{"compound": "Sr2MnGe2O7", "space_group": "P-42_1m", "system": "neutral Ge-on-Sr antisite defect (Ge_Sr), 48-atom supercell", "measured": "undoped Sr2MnGe2O7 (P-421m): band gap 3.5 eV (powder, diffuse reflectance)", "method": "SOGGA", "calculated largest gap near EF [eV]": 1.153, "calculated E_gap (HOMO-LUMO) [eV]": 1.153}
{"compound": "NaFeSO4F", "space_group": "P-1", "system": "Se-for-O substitution (Se_O) (site 4 of 4), site fraction 1/16", "method": "PBEsol", "energy of substitution [eV]": 3.50}
{"compound": "NaCaTlSn", "space_group": "F-43m", "method": "sX-LDA", "calculated energy band gap [eV]": 0.15}
{"compound": "Hf3Zn3N", "space_group": "Fd-3m", "system": "Y-for-Hf substitution (Y_Hf), site fraction 1/12", "method": "r2SCAN", "remark": "doubtful: the average over energy may be far from the value at the Fermi level itself, and can even change the other way", "density of electronic states g(E) within roughly 0.4 eV on either side of the Fermi level [states/eV per atom]": 0.537}
{"compound": "La2GaAl2Ge", "space_group": "P-6m2", "system": "(11-20) slab, film 8.6 angstroms in thickness", "method": "optB88-vdW", "remark": "doubtful: it includes the strain energy of another functional's geometry", "specific surface energy [J/m²]": 1.26}
{"compound": "Au4Hf2ZrSn4", "space_group": "I-42m", "system": "neutral Sn vacancy (site 2 of 2), 33-atom cell, from the pure elements", "method": "r2SCAN+rVV10", "E_f [eV]": 3.55}
{"compound": "Bi2Pd", "space_group": "Pa-3", "system": "Pb-for-Bi substitution (Pb_Bi), site fraction 1/16", "method": "optB86b-vdW", "remark": "doubtful: it includes the strain energy of another functional's geometry", "energy of substitution [eV]": 0.20}
{"compound": "CoNiAg14", "space_group": "Cmmm", "method": "PET-OMat-S (machine-learned potential)", "formation energy per atom [eV/atom]": 0.13}
{"compound": "MgLaZnIn2", "space_group": "I-4m2", "system": "(100) slab, film 9.0 angstroms in thickness", "method": "r2SCAN", "mean nearest-neighbour distance [angstrom]": 2.796, "geometric slab thickness excluding atomic radii [angstrom]": 6.455, "shortest interatomic distance [angstrom]": 2.617}
{"compound": "GaMoO4F", "space_group": "P4/nmm", "system": "(100) surface, 6.8 Å film", "method": "HSE06", "calculated energy band gap [eV]": 5.11}
{"compound": "MgBe2N2", "space_group": "P-3m1", "system": "neutral Mg vacancy, 45-atom cell", "method": "TASK", "remark": "doubtful: the moment doesn't fit the electron count, so bands are partly filled on this k-mesh", "calculated largest gap near EF [eV]": 5.786, "calculated E_gap (HOMO-LUMO) [eV]": 0.000}
{"compound": "CaO4Cl2", "system": "neutral Cl vacancy in a sheet, 28-atom cell, from the pure elements", "method": "SevenNet-0+D3(BJ) (machine-learned potential)", "E_f [eV]": 1.06}
{"compound": "Zn3CdHg6S4Te6", "space_group": "Pm", "method": "PET-OMat-S+D3(BJ) (machine-learned potential)", "formation energy per atom [eV/atom]": -0.25}
{"compound": "Cd5ZnS2Se4", "space_group": "Cm", "system": "neutral native S interstitial (S_i), 36-site supercell, all Δμ = 0 relative to the elemental phases", "method": "PBEsol", "E_f [eV]": 1.04}
{"compound": "RbKMgH4", "space_group": "I4mm", "method": "HSE06", "calculated energy band gap [eV]": 4.36}
{"compound": "AgAlSSe", "space_group": "I2_12_12_1", "system": "Ga-for-Al substitution (Ga_Al), site fraction 1/8", "method": "PBEsol", "energy of substitution [eV]": 0.81}